DFT results

Sn2BiNbO6 (P4/mmm, No. 123) by GGA-PBE -> lattice constant a 4.259 Å, lattice constant c 8.485 Å, density 6.855 g/cm³, mean distance to the nearest neighbour 2.241 Å
CaMn2As2 (P-3m1, No. 164) by GGA-PBE (remark: doubtful) -> density of states within about 0.2 eV of the Fermi level 0.258 states/eV per atom
rock-salt TlBr (Fm-3m, No. 225) by GGA-PBEsol -> volume 35.2 Å³ per atom [experiment: TlBr (Pm-3m): volume = 31.52 Å³/atom (diffraction)]
Pb2SnTiO6 (P4/mmm) by GGA-PBE -> computed smallest direct gap 1.840 eV